Calculated properties

SrSn8 (No. 164), no spin | r2SCAN+rVV10 | theoretical density 5.59 g/cc | cohesive energy of the solid 3.48 eV atom⁻¹ | Fermi-level density of states 0.054 per eV per atom
WCo4Pd5 (No. 65) | DFT-r2SCAN | compression modulus 206 GPa
Y3CuO5 (No. 11) | DFT-r2SCAN | formation energy per atom -3.3 eV atom⁻¹
pyrite-type SiN2 | r2SCAN+rVV10 | net magnetization 0.0 μB per atom
Sc6Ru8Ir8Si7(110) (No. 225) | DFT-r2SCAN | specific surface energy 2.1 J m⁻²
Y2Mn2O5 (No. 139) | r2SCAN+U | net magnetization 0.0 μB per atom
Hf3V2C2 (No. 139) | DFT-PBEsol | net magnetization 0.0 μB per atom
LiMn2O4 (No. 115) | r2SCAN+U | compression modulus 126 GPa; vs lab value: LiMn2O4 (cubic spinel, Fd-3m): bulk modulus 119 GPa (powder, 300 K, high-pressure synchrotron XRD)
MgBO2F (No. 14) | G0W0 with the Bethe-Salpeter equation (from r2SCAN) | lowest direct excitonic transition energy from G₀W₀ and the Bethe–Salpeter equation 10.04 eV | calculated binding energy of the exciton associated with the optical gap 0.99 eV
Mg3O2S (Pmm2) | r2SCAN+rVV10 | mean atomic volume 14 A^3/atom
SrMnO2 (Pna21), (210) surface | DFT-r2SCAN | specific surface energy 0.8 J m⁻²
LaSc3InN5 (No. 1) | DFT-r2SCAN | formation energy per atom -1.6 eV atom⁻¹
Sr3CuNbN4 (No. 14), no spin | DFT-r2SCAN | formation energy per atom -1.0 eV atom⁻¹
Nb2NiPd9 (No. 139), double counting: fixed, bands: r2scan, kelvin: 600 | r2SCAN+DMFT at 600 K with a fixed double counting | magnetic-ion share of the DMFT DOS at the gap edge where that share is smaller (0 if gapless or if a wide band sets the gap) 0.00 %
SiSe (No. 14) | r2SCAN+rVV10 | formation energy per atom -0.3 eV atom⁻¹
FeF3 (No. 11) | r2SCAN+U | formation energy per atom -2.6 eV atom⁻¹; vs lab value: FeF3 (trigonal, R-3c): formation enthalpy -1042 kJ/mol, or -2.7 eV/atom